Computed values

compound  space group  case  functional  remark  result  experiment
Rb2Bi2O5  Pbam  -  r2SCAN, for the best-conducting or the mean polarisation  above a zero of ε1 at 2.07 eV that is too damped to count  lowest plasmon energy (best-conducting or mean polarization) 19.74 eV  -
Sr2GaNbO6  I4/m  -  a calculation of effective masses (r2SCAN on HSE06's structure, without spin-orbit coupling)  -  effective hole mass m_h* along the direction of smallest mass 1.16 mₑ; effective hole mass m_h* along the direction of largest mass 2.70 mₑ; vertical energy spacing from the valence band edge to the next band below 0.00 eV; closest approach in energy of the next band to the lowest conduction band in the vicinity of the CBM 0.00 eV; smallest energy separation to the next band among states near the valence band maximum 0.00 eV  -
BaAg2Sn2  I4/mmm  -  r²SCAN  -  volume 27.0 A^3/atom  volume = 26.26 Å³/atom (diffraction)
In2ZrCl6  Fm-3m  -  r2SCAN+rVV10  -  volume 27.1 A^3/atom  -
Cd3Ge4Te7  R3  -  r2SCAN+rVV10  -  ΔH_f -0.19 eV atom⁻¹  -
LiCaSb  Pnma  -  HSE06 with spin-orbit coupling  -  calculated band gap 1.06 eV  -
Ag5BrF4  R-3m  -  r2SCAN+rVV10  -  width of the hyperbolic energy window 0.00 eV; chroma 0.00; L* value 49; redness (a*) 0.00; b* value 0.00; solar-weighted absorptance of a planar surface 83 %  -
PbSb2O6-type CaSb2O6  -  carriers: electrons  PBEsol, with HSE06's band energies  -  electron density-of-states effective mass (HSE06) 0.41 mₑ  -
PtHfO4  Cmmm  -  r²SCAN  -  ΔH_f -2.16 eV atom⁻¹  -
Th2PaPt4  I-42d  -  r2SCAN, from the Fermi surface  -  average plasma frequency ω_p 2.10 eV  -
Li5CuIn3  P3m1  -  r²SCAN  -  width of the hyperbolic energy window 0.00 eV; chroma 19; L* value 68; redness (a*) 19; b* value 0.00; smallest eigenvalue of the plasma frequency tensor 4.89 eV  -
Zr6PbBi  Pm-3  -  GGA-PBEsol  -  magnetic moment 0.00 μB per atom  -